With HSEsol, we obtain for wurtzite carborundum (started as wurtzite) a computed direct gap Eg,dir of 4.940 eV. Experiment gives SiC (3C, F-43m) a smallest direct gap of 6.0 eV (298 K).
With BLYP, we obtain for In₂PtLi [No. 225] a density of electronic states g(E) within roughly 0.2 eV on either side of the Fermi level of 0.271 states/eV per atom and a Fermi-surface average of vF of 10.40 10⁵ m/s.
Calculations on Rh₃ScC [No. 221] with GGA-PBEsol (remark: without LO-TO splitting) yield a highest-frequency Γ mode without LO–TO splitting of 450 1/cm.
With rSCAN, we obtain for Cu2InScO4 [P-3m1] an average volume per atom of 13 Å³ per atom.
With DFT-LDA, we obtain for NiPt₅Ge₂Si₂ [No. 8] an a-axis lattice constant of 11.93 Å, a unit cell dimension b of 3.328 Å, a unit-cell parameter c of 7.352 Å, a ρ of 14.06 g/cm³, a mean distance to the closest neighbouring atom of 2.437 Å and a lattice angle β of the conventional cell of 90.32 degrees.
Calculations on SnNCl [No. 156] with PET-OMAD-S+D3(BJ) (machine-learned potential) yield an average volume per atom of 17 Å³ per atom.
With GGA-PBE, we obtain for MnP-type nickel monosilicide (+3% biaxial strain in the (001) plane) an a-axis lattice constant of 5.354 Å, a unit cell dimension b of 3.438 Å, a unit-cell parameter c of 5.480 Å, a ρ of 5.714 g/cm³, a mean distance to the closest neighbouring atom of 2.310 Å and a shortest Si–X distance (X in the first shell) of 2.310 Å. In experiments on NiSi (Pnma), a = 5.18, b = 3.34, c = 5.62 Å (diffraction, on the paper's own axes). In experiments on unstrained NiSi (B31 (MnP type), Pnma), the density is 5.86 g/cm³.
Calculations on NiSbTe₄ [No. 10] (-1.6% biaxial strain in the (010) plane) with LDA (VWN) yield a density of electronic states g(E) within roughly 0.2 eV on either side of the Fermi level of 0.596 states/eV per atom.
With GGA-PBE, we obtain for CdHgSe2 [R3m] a formation energy of -0.4 eV per atom.
Calculations on ordered Cd₀.₅Zn₀.₅S [No. 156] with GGA-PBEsol yield a mh* (harmonic average over directions) of 0.403 m₀.
With rev-vdW-DF2, we obtain for germanous oxide (GeO) [No. 36] (at 1 GPa) a mh* (harmonic average over directions) of 1.180 m₀.
With DFT-LDA, we obtain for arsenic(V) fluoride (AsF₅) [No. 87] (+0.8% biaxial strain in the (001) plane) an average volume per atom of 12 Å³ per atom. Experiment gives unstrained AsF5 (P63/mmc) a volume of 15.42 Å³/atom (diffraction).
With optB88-vdW, we obtain for L12 Ir₃Zr [No. 221] a density of electronic states g(E) within roughly 0.2 eV on either side of the Fermi level of 0.711 states/eV per atom and a Fermi-surface average of vF of 5.115 10⁵ m/s.
Calculations on Ga4Se3Te3 [C2/m] with GGA-PBE (remark: doubtful: it includes the strain energy of another functional's geometry) yield a formation energy of -0.3 eV per atom.
Calculations on fluorite IrO2 [Fm-3m] with DFT-LDA (remark: doubtful: it includes the strain energy of another functional's geometry) yield a formation energy of -0.8 eV per atom. Experiment gives IrO2 (P42/mnm) a formation enthalpy of -243 kJ/mol (298 K, Barin thermochemical tables).
With r2SCAN meta-GGA, we obtain for ordered Ti₀.₅Zr₀.₅O₂ [No. 65] a lowest optical phonon frequency at Γ (imaginary shown as negative) of -165.3 1/cm.